Simulation summary

formula	symmetry	system	theory	remark	result	measured
zircon-type LuVO4	I4_1/amd	-	r²SCAN+rVV10	-	theoretical smallest direct gap 3.318 eV	band gap = 3.76 eV (optical absorption)
monoclinic intermetallic PtNi6	C2/m	-	PET-OMat-S (machine-learned potential)	-	volume 11.6 Å³/atom	-
TaNbSb2	Imm2	(010) surface, 9.3 Å film	DFT (PBEsol)	-	surface energy 1.97 J/m2	-
BiSbAs2O8	Pm	-	DFT (PBEsol)	-	formation energy -1.32 eV/atom	-
monoclinic zirconium titanium hydride ZrTiH2	Pm	-	DFT (PBE)	-	mean distance from Zr to its 4 nearest neighbours 2.023 Å	-
monoclinic MgSiO3	C2/m	point defect F_{O} (site 3 of 3), site fraction 1/18	DFT (PBEsol)	-	lattice constant a 12.52 Å; lattice constant b 2.958 Å; lattice constant c 5.566 Å; mean distance from the doped site to its nearest neighbour 1.806 Å; change in volume per atom 0.985 %	-
tetragonal intermetallic RuCuAl4	I422	-	DFT (PBEsol)	without LO-TO splitting	highest zone-center phonon frequency 367 cm-1	-
tetragonal potassium sodium lead nitride KNaPbN2	P-4m2	-	WC	-	density of states within about 0.4 eV of the Fermi level 0.326 states/eV per atom	-